## hexagonal RaNiO3 (space group P63/mmc, no. 194), temperature: 300
DFT-HSE06 results
HSE06 BTE lattice thermal conductivity κL in the best-conducting direction at 300 K: 58.85 W/mK
κL,avg (300 K, isotopically pure, BTE, HSE06): 22.63 W/mK
four-phonon scattering fraction for heat-carrying phonons at 300 K (BTE, HSE06): 13.6 %
mean free path above which phonons carry half of the heat at 300 K (Boltzmann transport, HSE06): 37.3 nm
lattice contribution to the a-axis thermal conductivity at 300 K (HSE06 + BTE): 1.75 W/mK
b-axis lattice thermal conductivity at 300 K (HSE06, phonon BTE): 1.75 W/mK

## orthorhombic La4O4Se2S (space group Amm2, no. 38)
DFT-HSE06 results
HSE06 BTE lattice thermal conductivity κL in the best-conducting direction at 300 K: 5.19 W/mK

## Cu2Zn3O5 (space group I-4m2), temperature: 300
DFT-HSE06 results
remark: without scattering by spins
HSE06 BTE lattice thermal conductivity κL in the best-conducting direction at 300 K: 34.23 W/mK
κL,avg (300 K, isotopically pure, BTE, HSE06): 28.77 W/mK
lattice contribution to the a-axis thermal conductivity at 300 K (HSE06 + BTE): 34.23 W/mK
b-axis lattice thermal conductivity at 300 K (HSE06, phonon BTE): 34.23 W/mK
HSE06 lattice thermal conductivity κ_lat in the c direction at 300 K from the phonon Boltzmann equation: 12.72 W/mK

## GaHf2SbO8 (space group Immm), temperature: 300
DFT-HSE06 results
HSE06 BTE lattice thermal conductivity κL in the best-conducting direction at 300 K: 19.59 W/mK
κL,avg (300 K, isotopically pure, BTE, HSE06): 17.49 W/mK
four-phonon scattering fraction for heat-carrying phonons at 300 K (BTE, HSE06): 4.6 %
mean free path above which phonons carry half of the heat at 300 K (Boltzmann transport, HSE06): 56.2 nm
lattice contribution to the a-axis thermal conductivity at 300 K (HSE06 + BTE): 17.54 W/mK
b-axis lattice thermal conductivity at 300 K (HSE06, phonon BTE): 15.00 W/mK

## ZnSiF6 (space group R-3), temperature: 300
DFT-HSE06 results
HSE06 BTE lattice thermal conductivity κL in the best-conducting direction at 300 K: 3.98 W/mK
κL,avg (300 K, isotopically pure, BTE, HSE06): 3.27 W/mK
four-phonon scattering fraction for heat-carrying phonons at 300 K (BTE, HSE06): 21.2 %
mean free path above which phonons carry half of the heat at 300 K (Boltzmann transport, HSE06): 14.9 nm
lattice contribution to the a-axis thermal conductivity at 300 K (HSE06 + BTE): 2.89 W/mK
b-axis lattice thermal conductivity at 300 K (HSE06, phonon BTE): 2.89 W/mK

## K3Na3Ni4O8 (space group P1), temperature: 300
DFT-HSE06 results
remark: without scattering by spins
HSE06 BTE lattice thermal conductivity κL in the best-conducting direction at 300 K: 3.01 W/mK
κL,avg (300 K, isotopically pure, BTE, HSE06): 1.85 W/mK
lattice contribution to the a-axis thermal conductivity at 300 K (HSE06 + BTE): 0.97 W/mK
b-axis lattice thermal conductivity at 300 K (HSE06, phonon BTE): 1.07 W/mK
HSE06 lattice thermal conductivity κ_lat in the c direction at 300 K from the phonon Boltzmann equation: 3.01 W/mK

## orthorhombic beryllium silicon nitride (space group Pmc21, no. 26), temperature: 300
DFT-HSE06 results
HSE06 BTE lattice thermal conductivity κL in the best-conducting direction at 300 K: 292.79 W/mK
κL,avg (300 K, isotopically pure, BTE, HSE06): 220.88 W/mK
four-phonon scattering fraction for heat-carrying phonons at 300 K (BTE, HSE06): 2.0 %
mean free path above which phonons carry half of the heat at 300 K (Boltzmann transport, HSE06): 184.1 nm
lattice contribution to the a-axis thermal conductivity at 300 K (HSE06 + BTE): 292.79 W/mK
b-axis lattice thermal conductivity at 300 K (HSE06, phonon BTE): 152.51 W/mK

## tetragonal ZnGa2GeN4 (space group I-42m, no. 121), temperature: 300, grain: 20
DFT-HSE06 results
HSE06 BTE lattice thermal conductivity κL in the best-conducting direction at 300 K: 92.76 W/mK
κL,avg (300 K, isotopically pure, BTE, HSE06): 100.00 W/mK
four-phonon scattering fraction for heat-carrying phonons at 300 K (BTE, HSE06): 3.2 %
mean free path above which phonons carry half of the heat at 300 K (Boltzmann transport, HSE06): 355.9 nm
lattice contribution to the a-axis thermal conductivity at 300 K (HSE06 + BTE): 88.69 W/mK
b-axis lattice thermal conductivity at 300 K (HSE06, phonon BTE): 88.69 W/mK

## ZnBe3Se4 (space group P-43m), temperature: 300
DFT-HSE06 results
HSE06 BTE lattice thermal conductivity κL in the best-conducting direction at 300 K: 28.64 W/mK
κL,avg (300 K, isotopically pure, BTE, HSE06): 33.12 W/mK
four-phonon scattering fraction for heat-carrying phonons at 300 K (BTE, HSE06): 6.1 %
mean free path above which phonons carry half of the heat at 300 K (Boltzmann transport, HSE06): 165.1 nm
lattice contribution to the a-axis thermal conductivity at 300 K (HSE06 + BTE): 28.64 W/mK
b-axis lattice thermal conductivity at 300 K (HSE06, phonon BTE): 28.64 W/mK

## triclinic Cu3Ta7O19 (space group P-1, no. 2), temperature: 300
DFT-HSE06 results
HSE06 BTE lattice thermal conductivity κL in the best-conducting direction at 300 K: 4.07 W/mK
κL,avg (300 K, isotopically pure, BTE, HSE06): 3.39 W/mK
four-phonon scattering fraction for heat-carrying phonons at 300 K (BTE, HSE06): 9.1 %
mean free path above which phonons carry half of the heat at 300 K (Boltzmann transport, HSE06): 7.5 nm
lattice contribution to the a-axis thermal conductivity at 300 K (HSE06 + BTE): 2.73 W/mK
b-axis lattice thermal conductivity at 300 K (HSE06, phonon BTE): 3.20 W/mK

## trigonal Mo2SiSe4S2 (space group P-3m1, no. 164), temperature: 300
HSE06+D3 results
HSE06 BTE lattice thermal conductivity κL in the best-conducting direction at 300 K: 49.31 W/mK
κL,avg (300 K, isotopically pure, BTE, HSE06): 36.33 W/mK
four-phonon scattering fraction for heat-carrying phonons at 300 K (BTE, HSE06): 1.9 %
mean free path above which phonons carry half of the heat at 300 K (Boltzmann transport, HSE06): 97.4 nm
lattice contribution to the a-axis thermal conductivity at 300 K (HSE06 + BTE): 49.31 W/mK
b-axis lattice thermal conductivity at 300 K (HSE06, phonon BTE): 49.31 W/mK

## rhombohedral Sc2Al4WO12 (space group R-3, no. 148), temperature: 300
DFT-HSE06 results
HSE06 BTE lattice thermal conductivity κL in the best-conducting direction at 300 K: 10.74 W/mK
κL,avg (300 K, isotopically pure, BTE, HSE06): 10.59 W/mK
four-phonon scattering fraction for heat-carrying phonons at 300 K (BTE, HSE06): 2.1 %
mean free path above which phonons carry half of the heat at 300 K (Boltzmann transport, HSE06): 73.1 nm
lattice contribution to the a-axis thermal conductivity at 300 K (HSE06 + BTE): 10.47 W/mK
b-axis lattice thermal conductivity at 300 K (HSE06, phonon BTE): 10.47 W/mK

## monoclinic CrVO2(OH)2 (space group C2/m, no. 12), temperature: 300
HSE06+D3 results
remark: without scattering by spins
HSE06 BTE lattice thermal conductivity κL in the best-conducting direction at 300 K: 86.64 W/mK
κL,avg (300 K, isotopically pure, BTE, HSE06): 67.59 W/mK
lattice contribution to the a-axis thermal conductivity at 300 K (HSE06 + BTE): 35.66 W/mK
b-axis lattice thermal conductivity at 300 K (HSE06, phonon BTE): 86.64 W/mK
HSE06 lattice thermal conductivity κ_lat in the c direction at 300 K from the phonon Boltzmann equation: 79.28 W/mK

## tetragonal Zn4H2SCl4 (space group I41/amd, no. 141)
DFT-HSE06 results
HSE06 BTE lattice thermal conductivity κL in the best-conducting direction at 300 K: 1.38 W/mK

## thortveitite-type yttrium disilicate, temperature: 300
DFT-HSE06 results
HSE06 BTE lattice thermal conductivity κL in the best-conducting direction at 300 K: 11.71 W/mK
κL,avg (300 K, isotopically pure, BTE, HSE06): 9.52 W/mK
four-phonon scattering fraction for heat-carrying phonons at 300 K (BTE, HSE06): 13.2 %
mean free path above which phonons carry half of the heat at 300 K (Boltzmann transport, HSE06): 47.9 nm
lattice contribution to the a-axis thermal conductivity at 300 K (HSE06 + BTE): 11.70 W/mK
b-axis lattice thermal conductivity at 300 K (HSE06, phonon BTE): 7.24 W/mK
lab value: thermal conductivity 6.3 W/(m K) (polycrystal, 295 K, steady-state thermoreflectance)

## MgZnS2 (space group I-42d), temperature: 300
DFT-HSE06 results
HSE06 BTE lattice thermal conductivity κL in the best-conducting direction at 300 K: 15.57 W/mK
κL,avg (300 K, isotopically pure, BTE, HSE06): 15.30 W/mK
four-phonon scattering fraction for heat-carrying phonons at 300 K (BTE, HSE06): 8.4 %
mean free path above which phonons carry half of the heat at 300 K (Boltzmann transport, HSE06): 190.1 nm
lattice contribution to the a-axis thermal conductivity at 300 K (HSE06 + BTE): 14.39 W/mK
b-axis lattice thermal conductivity at 300 K (HSE06, phonon BTE): 14.39 W/mK

## orthorhombic Rb4Pt3S5 (space group Fmmm, no. 69), temperature: 300
DFT-HSE06 results
HSE06 BTE lattice thermal conductivity κL in the best-conducting direction at 300 K: 1.59 W/mK
κL,avg (300 K, isotopically pure, BTE, HSE06): 0.92 W/mK
four-phonon scattering fraction for heat-carrying phonons at 300 K (BTE, HSE06): 16.0 %
mean free path above which phonons carry half of the heat at 300 K (Boltzmann transport, HSE06): 6.5 nm
lattice contribution to the a-axis thermal conductivity at 300 K (HSE06 + BTE): 0.72 W/mK
b-axis lattice thermal conductivity at 300 K (HSE06, phonon BTE): 1.59 W/mK

## zircon-type tantalum borate, temperature: 300
DFT-HSE06 results
HSE06 BTE lattice thermal conductivity κL in the best-conducting direction at 300 K: 55.72 W/mK
κL,avg (300 K, isotopically pure, BTE, HSE06): 48.59 W/mK
four-phonon scattering fraction for heat-carrying phonons at 300 K (BTE, HSE06): 2.4 %
mean free path above which phonons carry half of the heat at 300 K (Boltzmann transport, HSE06): 199.9 nm
lattice contribution to the a-axis thermal conductivity at 300 K (HSE06 + BTE): 44.77 W/mK
b-axis lattice thermal conductivity at 300 K (HSE06, phonon BTE): 44.77 W/mK

## rhombohedral Li3Ti4NbO12 (space group R3, no. 146), temperature: 300
DFT-HSE06 results
HSE06 BTE lattice thermal conductivity κL in the best-conducting direction at 300 K: 2.01 W/mK
κL,avg (300 K, isotopically pure, BTE, HSE06): 1.93 W/mK
four-phonon scattering fraction for heat-carrying phonons at 300 K (BTE, HSE06): 19.2 %
mean free path above which phonons carry half of the heat at 300 K (Boltzmann transport, HSE06): 9.7 nm
lattice contribution to the a-axis thermal conductivity at 300 K (HSE06 + BTE): 1.89 W/mK
b-axis lattice thermal conductivity at 300 K (HSE06, phonon BTE): 1.89 W/mK

## Li2BeSiO4 (space group I-4), temperature: 300
DFT-HSE06 results
HSE06 BTE lattice thermal conductivity κL in the best-conducting direction at 300 K: 30.56 W/mK
κL,avg (300 K, isotopically pure, BTE, HSE06): 28.05 W/mK
four-phonon scattering fraction for heat-carrying phonons at 300 K (BTE, HSE06): 4.4 %
mean free path above which phonons carry half of the heat at 300 K (Boltzmann transport, HSE06): 44.8 nm
lattice contribution to the a-axis thermal conductivity at 300 K (HSE06 + BTE): 25.80 W/mK
b-axis lattice thermal conductivity at 300 K (HSE06, phonon BTE): 25.80 W/mK

## orthorhombic calcium nitride (space group Pbca, no. 61), temperature: 300
DFT-HSE06 results
HSE06 BTE lattice thermal conductivity κL in the best-conducting direction at 300 K: 4.95 W/mK
κL,avg (300 K, isotopically pure, BTE, HSE06): 4.56 W/mK
four-phonon scattering fraction for heat-carrying phonons at 300 K (BTE, HSE06): 3.0 %
mean free path above which phonons carry half of the heat at 300 K (Boltzmann transport, HSE06): 31.5 nm
lattice contribution to the a-axis thermal conductivity at 300 K (HSE06 + BTE): 4.95 W/mK
b-axis lattice thermal conductivity at 300 K (HSE06, phonon BTE): 4.39 W/mK

## BeSiO3 (space group Cc), temperature: 300, grain: 20
DFT-HSE06 results
HSE06 BTE lattice thermal conductivity κL in the best-conducting direction at 300 K: 32.75 W/mK
κL,avg (300 K, isotopically pure, BTE, HSE06): 25.78 W/mK
four-phonon scattering fraction for heat-carrying phonons at 300 K (BTE, HSE06): 7.6 %
mean free path above which phonons carry half of the heat at 300 K (Boltzmann transport, HSE06): 69.9 nm
lattice contribution to the a-axis thermal conductivity at 300 K (HSE06 + BTE): 27.23 W/mK
b-axis lattice thermal conductivity at 300 K (HSE06, phonon BTE): 20.99 W/mK

## wurtzite aluminum phosphide (space group P63mc, no. 186), temperature: 300
DFT-HSE06 results
HSE06 BTE lattice thermal conductivity κL in the best-conducting direction at 300 K: 95.71 W/mK
κL,avg (300 K, isotopically pure, BTE, HSE06): 93.42 W/mK
four-phonon scattering fraction for heat-carrying phonons at 300 K (BTE, HSE06): 8.7 %
mean free path above which phonons carry half of the heat at 300 K (Boltzmann transport, HSE06): 207.4 nm
lattice contribution to the a-axis thermal conductivity at 300 K (HSE06 + BTE): 95.71 W/mK
b-axis lattice thermal conductivity at 300 K (HSE06, phonon BTE): 95.71 W/mK
lab value: AlP (F-43m): thermal conductivity 0.9 W/(cm K) (300 K)

## delafossite CuScO2 (space group R-3m), temperature: 300
DFT-HSE06 results
HSE06 BTE lattice thermal conductivity κL in the best-conducting direction at 300 K: 47.16 W/mK
κL,avg (300 K, isotopically pure, BTE, HSE06): 33.23 W/mK
four-phonon scattering fraction for heat-carrying phonons at 300 K (BTE, HSE06): 10.0 %
mean free path above which phonons carry half of the heat at 300 K (Boltzmann transport, HSE06): 120.0 nm
lattice contribution to the a-axis thermal conductivity at 300 K (HSE06 + BTE): 24.99 W/mK
b-axis lattice thermal conductivity at 300 K (HSE06, phonon BTE): 24.99 W/mK